Calculated properties

* tetragonal V$_2$FePt$_9$ (space group #123): BEEF-vdW net spin moment 0.56 μ_B/atom
* tetragonal BaYMn$_4$P$_4$ (space group #123), at p = 6 GPa: rMS-RPBEl net spin moment 0.72 μ_B/atom
* monoclinic MnVSe$_3$ (space group #11), (001) biaxial strain, ε = +0.75%: HSE net spin moment 0.00 μ_B/atom
* tetragonal Fe$_3$Ni$_2$ (space group #123), ε_[100] = -0.8%, uniaxial: r²SCAN net spin moment 1.96 μ_B/atom; vs measured: unstrained Fe0.6Ni0.4 (alloy, Fm-3m): saturation moment per atom 1.8 μB (experimental value quoted from Swartzendruber et al.)
* cubic MnAg$_3$ (space group #221), at the lattice parameters of MnPt$_3$: LDA+SOC net spin moment 1.00 μ_B/atom
* FePd7 (space group I4/mmm): HSEsol net spin moment 0.77 μ_B/atom
* ScNiO3 (space group Pnma): HSE net spin moment 0.20 μ_B/atom
* C4H12I2CuN20 (space group P4nc): rVV10 net spin moment 0.03 μ_B/atom
* USb2 (space group Pnma): PBEsol+SOC net spin moment 0.57 μ_B/atom
* monoclinic Co$_2$Ir$_3$NiAl$_6$ (space group #6): r²SCAN net spin moment 0.14 μ_B/atom
* cubic Mn$_4$N (space group #221): DFT-LDA net spin moment 0.33 μ_B/atom; vs measured: saturation moment per atom 0.24 μB (net moment per unit cell of Mn4N)
* URuGa5 (space group P4/mmm), +1.6% uniaxial strain along [001]: GGA-PBEsol net spin moment 0.00 μ_B/atom
* monoclinic Fe$_2$Pt$_3$Ni$_7$ (space group #12): HSE net spin moment 1.22 μ_B/atom
* tetragonal MnCo$_2$Pt$_9$ (space group #123): DFT-LDA net spin moment 0.80 μ_B/atom
* monoclinic CuV$_3$O$_8$ (space group #12), under biaxial strain of +1% in the (010) plane, other dimensions fixed: HSE (remark: doubtful: the result may have an error that comes from the set-up or the analysis) net spin moment 0.00 μ_B/atom
* Fe11Si (space group Cmmm), spins ferromagnetic: r²SCAN net spin moment 2.33 μ_B/atom